DFT results

r2SCAN gives InHf2C MAX phase (under an applied pressure of 8 GPa) an a of 3.259 Å, a cell parameter along the c axis of 14.53 Å, a density ρ of 12.02 g/cm³, a mean nearest-neighbor separation of 2.446 Å, a minimum first-shell distance around Hf of 2.240 Å and a distance from hafnium to the furthest atom in its first coordination sphere of 2.240 Å. In the lab, InHf2C (P63/mmc) at ambient pressure shows a = 3.31 Å (powder, X-ray diffraction) and a density of 11.57 g/cm³ (theoretical density from lattice parameters).
PBEsol on HSE06 bands with spin–orbit coupling gives cubic OsNbP (space group F-43m) an electron mobility (directional average, 300 K) of 616.3 cm² V⁻¹ s⁻¹ and a μ_h (300 K, directional average) of 180.9 cm² V⁻¹ s⁻¹.
r2SCAN+rVV10 predicts that rhombohedral Zn4PbSe3Te2 (space group R3m) has a formation energy from the elements of -0.58 eV/atom.
DD-PBE0 gives triclinic Si3CO8 (space group P1) a calculated band gap of 10.88 eV.
r2SCAN gives orthorhombic GaNiCoHf (space group Imm2) (remark: doubtful: a missing or small moment may come from starting with too little spin, or none) a volume per atom of 13.5 Å3/atom.
PBEsol gives tetragonal Sr4Sb2O (space group I4mm) ((001) in-plane biaxial strain of +1.2%) (remark: doubtful) an average high-frequency dielectric constant of 8.698 and a directionally averaged long-wavelength refractive index of 2.949.
r2SCAN gives rhombohedral GaCo3Sc2 (space group R-3m) (+1% uniaxial strain parallel to [1-100]) a N(E) within ~0.2 eV of E_F of 1.118 states/eV per atom, a ΔE vs. the undeformed cell of 0.791 meV/atom and a uniaxial tensile stress (negative in compression) of 1.838 GPa.
SevenNet-0 (machine-learned potential) predicts that rhombohedral RhZnF6 (space group R-3) has a lowest Γ-point phonon frequency excluding acoustic modes (imaginary reported as negative) of 102.9 cm^-1.
mBEEF gives rhombohedral GeSb2STe3 (space group R3m) (remark: doubtful: it includes the strain energy of another functional's geometry) a formation energy from the elements of -0.09 eV/atom.
r2SCAN predicts that monoclinic GaIn3P2Sb2 (space group C2) (+3% (100) biaxial strain, out-of-plane dimension fixed) has a lowest Γ-point phonon frequency excluding acoustic modes (imaginary reported as negative) of 58.06 cm^-1.
rev-vdW-DF2 predicts that Mg3Au4Sn (space group Im-3m) has a N(E) within ~0.2 eV of E_F of 0.305 states/eV per atom.
PBEsol predicts that ZrPtGe (space group P21/m) has a N(E) within ~0.2 eV of E_F of 0.536 states/eV per atom, a G_VRH of 40.76 GPa, a modulus of elasticity (Hill average) of 111.3 GPa, an isotropic Poisson ratio (VRH) of 0.366, an aggregate compressional wave velocity V_P of 4.077 km/s and a polycrystalline transverse sound velocity of 1.877 km/s.
r2SCAN+SOC predicts that AgAu2TeSe3I (space group Cm) (-1.5% uniaxial strain along [001]) has a ΔE vs. the undeformed cell of 0.134 meV/atom and a uniaxial tensile stress (negative in compression) of -0.086 GPa.
optB88-vdW gives tetragonal CuYP2 (space group I-4m2) a N(E) within ~0.2 eV of E_F of 0.298 states/eV per atom.
r2SCAN predicts that orthorhombic Ni4Fe (space group Immm) ((100) in-plane biaxial strain of +1.5%) (remark: without LO-TO splitting) has an ω_max(Γ) of 265 cm^-1.
PBEsol gives Co4Pt2Ni2AlSi3 (space group Fmm2) a density ρ of 9.113 g/cm³, a mean nearest-neighbor separation of 2.303 Å, an a of 7.585 Å, a b lattice parameter of 7.629 Å, a cell parameter along the c axis of 10.76 Å and an average bond length from Si to its 8 closest atoms of 2.314 Å.
r2SCAN predicts that rhombohedral Ga3Al5As4Bi4 (space group R3m) (constrained to the Ga3Al5As4Sb4 lattice) has a mean nearest-neighbor separation of 2.518 Å and a mean distance d_avg of the 4 nearest atoms from the Bi site of 2.646 Å.
r2SCAN predicts that orthorhombic B3NP2 (space group Imm2) (uniaxially strained by +3.6% along [001], zero transverse strain) has a ΔE vs. the undeformed cell of 16.38 meV/atom and a uniaxial tensile stress (negative in compression) of 15.26 GPa.
PET-OMat-S (machine-learned potential) predicts that L12 Al3Y has a formation energy from the elements of -0.41 eV/atom. When Al3Y (P63/mmc) is measured, the formation enthalpy is -186 kJ/mol (give or take 0.019, at 298 K, by high-temperature Calvet calorimetry).
HSE06 gives rhombohedral Al3YN4 (space group R3m) a calculated band gap of 3.74 eV.
r2SCAN gives monoclinic Zr3HfGeSi (space group C2) a volume per atom of 19.5 Å3/atom.
LDA predicts that rhombohedral Zn3CdSe4 (space group R3m) has a volume per atom of 23.2 Å3/atom.
HSE06 gives tetragonal PdCoZr4 (space group P4/mmm) a volume per atom of 19.5 Å3/atom.
r2SCAN predicts that Ba2ZnAsP (space group Ima2) has a conduction-band effective mass of 0.49 mₑ.